First-principles data

PET-MAD-S 1.6 (machine-learned potential) predicts that In₂BNAs₂ in P3m1 has a B0 of 81 GPa.

GFN1-xTB (tight binding) gives ordered Si₀.₅Ge₀.₅ in Cm (under uniaxial strain of +0.8% in the [010] direction) (remark: doubtful) a conduction-band effective mass of 0.32 m_0.

PBEsol predicts that ordered KCl₀.₅Br₀.₅ in R3̄m (-3% (0001) biaxial strain, out-of-plane dimension fixed) has a static dielectric constant of 5.

LDA gives Ge₂SbGaTe₅ in P3m1 a cell volume per atom of 26 Å3/atom.

PBE gives HfSn3O8 in Cmmm (-1% biaxial strain in the (001) plane) a cell volume per atom of 12 Å3/atom.

PET-OMAD-S (machine-learned potential) gives monoclinic BaBiO3 in C2/m a cell volume per atom of 16 Å3/atom. Experimentally, it has a volume of 16.35 Å³/atom (diffraction).

MACE-MPA-0 (machine-learned potential) predicts that PbZn₃Se₂Te₂ in Pm (remark: without LO-TO splitting) has a maximum zone-center phonon frequency (no LO-TO splitting) of 197 cm⁻¹.

rigid-ion Morse (force field) predicts that tetragonal ZrO₂ (remark: doubtful: this method may have relaxed the cell to another structure than the given one) has a cell volume per atom of 11 Å3/atom. Measurements on it find a volume of 11.16 Å³/atom (diffraction).

PBE predicts that AgMo3 in R-3m has a density of states within about 0.4 eV of the Fermi energy of 1.169 states/eV per atom and a maximum zone-centre phonon frequency ω_max of the modelled cell of 204.5 cm⁻¹.

PBEsol predicts that ordered PbHf₀.₅Zr₀.₅O₃ in P4/mmm has a computed energy band gap of 2.4 eV.

HSE06 gives ordered InP₀.₅As₀.₅ in P4̄m2 a computed min. direct gap of 0.427 eV.

PBE gives a 2D sheet of ZrSiCSn a mean distance to the closest neighbouring atom of 2.173 Å, a z_max − z_min of the atomic positions of 4.880 Å, a lattice constant a of 3.025 Å, a b of 3.189 Å and a mean Zr-site bond distance (CN = 6) of 3.005 Å.